Within PBEsol, orthorhombic AlGaB<sub>2</sub>N<sub>4</sub> (space group Amm2, #38) (remark: without LO-TO splitting) is found to have a highest-frequency Γ mode without LO–TO splitting of 938 cm⁻¹.
monoclinic MnAgO<sub>2</sub> (space group P2/c, #13) was studied in r²SCAN, where its D(E) averaged from about 0.4 eV below to about 0.4 eV above E<sub>F</sub> equals 0.125 states/eV per atom, its spin polarization ratio near the Fermi energy equals 28.02 % and its maximum site-projected spin moment equals 3.317 μB.
Within PET-MAD-S 1.6 (machine-learned potential), rhombohedral Rb<sub>2</sub>CsSbF<sub>6</sub> (space group R3, #146) is found to have a θ<sub>D</sub>^el of 145.8 K.
Within HSE06, tetragonal Pd<sub>3</sub>Pt<sub>2</sub> (space group I4/mmm, #139) is found to have a V/N of 14.9 Å3/atom.
Within r²SCAN, tetragonal SnIn<sub>2</sub>ZnN<sub>4</sub> (space group I-4, #82) (+2.25% shear strain between [100] and [001]) (remark: without LO-TO splitting) is found to have a highest-frequency Γ mode without LO–TO splitting of 624 cm⁻¹.
antifluorite dipotassium sulfide was studied in WC, where its V/N equals 32.8 Å3/atom. In experiments on K2S (Fm-3m), the volume is 33.65 Å³/atom (diffraction).
Within optB88-vdW, cubic WV (space group Pm-3m, #221) is found to have a V/N of 14.7 Å3/atom.
Within PBEsol, rhombohedral ScNaS<sub>2</sub> (space group R3m, #160) is found to have a static k value of 15.9.
triclinic Ga<sub>3</sub>AlPAs<sub>2</sub>Sb (space group P1, #1) was studied in GFN1-xTB (tight binding), where its V/N equals 24.1 Å3/atom.
KLi2P (space group R-3m) was studied in r²SCAN, where its V/N equals 21.9 Å3/atom.
cubic RhPt<sub>3</sub> (space group Pm-3m, #221) was studied in PBEsol, where its D(E) averaged from about 0.4 eV below to about 0.4 eV above E<sub>F</sub> equals 1.566 states/eV per atom and its maximum zone-centre vibrational frequency of the computational cell equals 219.0 cm⁻¹.
Within optB86b-vdW, orthorhombic AlZn<sub>2</sub> (space group Cmmm, #65) is found to have a computed energy band gap of 0.00 eV.